Simulation summary

We ran r2SCAN+D3(BJ)-ATM on Nb5RuSi2 in P-4m2 and found that its density of states within about 0.4 eV of the Fermi level is 0.486 states/eV per atom.
When Cu2NiCoNbTi in P-3m1 ((2+2) SL) is calculated with rev-vdW-DF2 (remark: doubtful: it includes the strain energy of another functional's geometry), the energy of formation is -0.1 eV per atom.
We ran HSE on Ca2Pd2Ga in Fdd2 and found that its density of states within about 0.4 eV of the Fermi level is 0.374 states/eV per atom.
We ran rSCAN on Fe2PtPdSi2 in P4mm and found that its calculated band gap is 0.0 eV.
When L12 Pt3Ti is calculated with rev-vdW-DF2 (remark: doubtful: the average over energy may be far from the value at the Fermi level itself, and can even change the other way), the density of states within about 0.4 eV of the Fermi level is 0.799 states/eV per atom.
We ran SevenNet-l3i5 (machine-learned potential) on MnTa5 in Cmmm and found that its energy of formation is 0.0 eV per atom.
Experiment gives VB (Cmcm) a volume of 9.16 Å³/atom (295 K, diffraction). We ran r²SCAN on VB in Pnma and found that its volume is 9 Å³ per atom.
We ran HISS on ZnMgS2 in P3m1 ((1+1) SL) and found that its calculated band gap is 4.2 eV.
When Zr2Ta2Pt4SiGe3 in Pm (1 + 1 superlattice) is calculated with BEEF-vdW (remark: doubtful: it includes the strain energy of another functional's geometry), the energy of formation is -0.7 eV per atom.
We ran mBEEF on BiSnTl in P3m1 and found that its density of states within about 0.4 eV of the Fermi level is 0.482 states/eV per atom.
We ran r²SCAN on GaSc2S in P6_3/mmc and found that its volume is 19 Å³ per atom.
We ran HISS on Pb3SnO in Pm-3m and found that its calculated band gap is 0.0 eV.